DFT results

PET-MAD-S 1.6 (machine-learned potential) predicts that ordered Ga₀.₅Al₀.₅BAs₂ [Cm] has a volume per atom of 18 Å³/atom. PBEsol gives ordered Sc₀.₅In₀.₅YN₂ [Cm] (remark: without LO-TO splitting) a highest optical phonon frequency at Γ of 586 cm^-1. PBEsol predicts that ordered Rb₀.₆Na₀.₂Li₀.₂I [Imm2] has a compression modulus of 14 GPa. HISS+SOC gives Nb₃CuAu₂Zn₆ [Cmmm] (uniaxial [010] strain of -3.6%) a DOS near EF (about ±0.4 eV) of 0.305 states/eV per atom and a uniaxial stress (tension positive) of -3.078 GPa. PBEsol predicts that NaOsF₆ [R3̄m] has a magnetic moment of 0.4 μB per atom. LDA gives Sc₂S₂Te [Immm] a calculated lowest direct band-gap energy E_dir of 1.145 eV. PBEsol gives RbKInF₅ [Pmmm] (remark: doubtful) an orientationally averaged effective hole mass (harmonic average) of 3.935 m_0. r2SCAN gives ordered Na₁.₅Li₀.₅BF₅ [C2/m] a mean high-frequency relative permittivity of 1.720 and a directionally averaged long-wavelength refractive index of 1.312. PET-MAD-S 1.6 (machine-learned potential) predicts that ordered ZnS₀.₂₅Se₀.₂₅Te₀.₅ [P3m1] has a G_VRH of 27.64 GPa, a VRH-averaged elastic modulus E of 71.10 GPa, an elastic constant C11 of 92.63 GPa, an elastic constant C12 of 39.38 GPa, an elastic constant C13 of 31.37 GPa and an elastic constant C33 of 109.4 GPa. r2SCAN predicts that Ga₂SiSe [I4̄2d] has a formation enthalpy of -0.3 eV/atom. PET-MAD-S 1.6 (machine-learned potential) predicts that SrMgAu₂In₂ [P3̄m1] has a volume per atom of 24 Å³/atom. rVV10 predicts that SiTe₂ [Ibam] has a calculated band-gap energy of 0.0 eV. sX-LDA predicts that AlN [R3m] has a calculated band-gap energy of 4.8 eV. Experimentally, AlN (wurtzite, P63mc) has a band gap of 6.2 eV (298 K). r2SCAN gives HfV3Si2C2 [P3m1] a formation enthalpy of -0.6 eV/atom. HISS+SOC gives BiSb₃STe₅ [Pm] (uniaxial [001] strain of +2.4%) a calculated lowest direct band-gap energy E_dir of 0.185 eV. LDA predicts that SnGe₈Pb₃ [Pmm2] (pressurized to 1.5 GPa) has a volume per atom of 27 Å³/atom. r2SCAN+rVV10 predicts that SnCdSeTe [P6₃mc] has a ρ of 5.507 g/cm^3, an average nearest-neighbour interatomic distance of 2.750 Å, an a of 4.250 Å, a cell parameter along the c axis of 16.87 Å and an average of the 3 shortest interatomic distances from the Cd site of 2.580 Å. SevenNet-0+D3(BJ) (machine-learned potential) predicts that ScHfSbO₆ [P312] has a formation enthalpy of -2.8 eV/atom. PBEsol gives Ba₂TlTaO₆ [Fm3̄m] (uniaxial [001] strain of +1.6%) a volume per atom of 15 Å³/atom. HISS+SOC gives Be₂PbZnTe₄ [P3m1] (lattice parameters set to Be₂HgZnTe₄ values) (remark: without LO-TO splitting) a highest optical phonon frequency at Γ of 502 cm^-1. r2SCAN gives Cs₂NaAlBr₆ [Fm3̄m] an average electron effective mass of 0.37 m_0. r2SCAN predicts that La₂MnCo₃Ge₄ [C222] has a ρ of 7.390 g/cm^3, an average nearest-neighbour interatomic distance of 2.535 Å, an a of 5.927 Å, a b-axis length of 10.23 Å, a cell parameter along the c axis of 5.931 Å and an average distance from Mn to its 4 nearest neighbors of 2.493 Å. SevenNet-l3i5 (machine-learned potential) gives CsNdSe₂ [R3̄m] a compression modulus of 30 GPa. r2SCANh gives rhombohedral LaAlO₃ [R3̄c] a calculated band-gap energy of 5.2 eV. As measured, it has a band gap of 5.6 eV (perovskite). HSE06 gives Ba₂MgSi [Amm2] (remark: doubtful: it includes the strain energy of another functional's geometry) a formation enthalpy of -0.2 eV/atom. PBEsol predicts that Hf₃SnO₈ [C2/m] (remark: without LO-TO splitting) has a highest optical phonon frequency at Γ of 772 cm^-1. PBEsol predicts that ordered Mg₀.₂Zn₀.₈O [I4/mmm] ((100)-plane biaxial strain: +0.75%) (remark: doubtful: two programs disagree under PBEsol) has a calculated band-gap energy of 1.1 eV. In experiments on Mg0.2Zn0.8O (wurtzite, P63mc), the band gap is 3.58 eV (film, 300 K, UV-Vis transmittance and reflectance). PET-OMAD-S (machine-learned potential) gives MgTlP [P4/nmm] (remark: doubtful: the cell is unstable against strain in DFT) an elastic constant C11 of 65.90 GPa, an elastic constant C12 of 28.08 GPa, an elastic constant C13 of 33.47 GPa, an elastic constant C33 of 44.35 GPa and an elastic constant C44 of -9.52 GPa. vdW-DF-cx predicts that Sc₂AsPS₈ [P1] (remark: doubtful: it includes the strain energy of another functional's geometry) has an E_mix (ref. ScPS₄ and ScAsS₄, both P1̄) of 2.661 meV atom⁻¹. HSE06 gives HfTaTi₂N₂ [Pm] a formation enthalpy of -1.3 eV/atom. r2SCAN+rVV10 predicts that SnTiO₃ [P2₁/m] ((010)-plane biaxial strain: +1.2%) has an energy relative to the unstrained structure of 0.998 meV atom⁻¹ and a mean in-plane stress σ∥ (positive = tensile) of 0.899 GPa. r2SCAN+SOC gives Nb₂WTiC₄ [P3m1] a volume per atom of 11 Å³/atom.